{"formula": "Ag", "xc": "WC", "volume [Å^3/atom]": 17, "lab value": "volume = 17.06 Å³/atom (diffraction)"}
{"formula": "ZnCdSn3O8", "sg": "Cm, #8", "case": "[010] axis strained uniaxially by +1.5%", "xc": "PBEsol+D3(BJ)", "volume [Å^3/atom]": 13}
{"formula": "Zr2VMn", "sg": "R-3m, #166", "xc": "SevenNet-l3i5 (machine-learned potential)", "volume [Å^3/atom]": 18}
{"formula": "Cs3Li2Br5", "sg": "Imm2", "xc": "PET-OMAD-S (machine-learned potential)", "volume [Å^3/atom]": 32}